With HSE06 hybrid DFT, we obtain for CuZn2GaTe4 in P2221, #17 a calculated lowest direct bandgap of 1.43 eV.
Calculations on HgCd in P63/mmc with r²SCAN+rVV10 yield a density of 11.54 g cm⁻³, an energy relative to competing phases of 16 meV per atom, an atomisation energy per atom of 1.03 eV per atom and a D(E_F) of 0.29 per eV per atom.
With HSE06 hybrid DFT, we obtain for KLu2CuS4 in Cmcm, #63 a calculated lowest direct bandgap of 2.18 eV and a calculated electronic band gap E_g with SOC included of 2.02 eV.
With r²SCAN+rVV10, we obtain for the (0001) face of calcium dihydride in P-3m1, #164 a specific surface energy of 0.09 J/m².
Calculations on Li4Ca3Si2N6 in C2/c with an estimate of Ce³⁺'s light (r²SCAN+U ΔSCF and a learned potential's force constants, scaled to measurement) yield an estimated Ce³⁺ 5d→4f emission energy of 1.33 eV.
With r2SCAN meta-GGA, we obtain for Ba12V4O19 in C2/m a formation energy per atom of -2.87 eV per atom.
Calculations on the (10-10) face of AgAu2 in P-3m1, #164 with r2SCAN meta-GGA yield an E_vac − E_F of 4.81 eV.
Calculations on Ca5Y4Os3O18 in Pc, #7 with r2SCAN meta-GGA yield a volume of 12.8 Å³ per atom.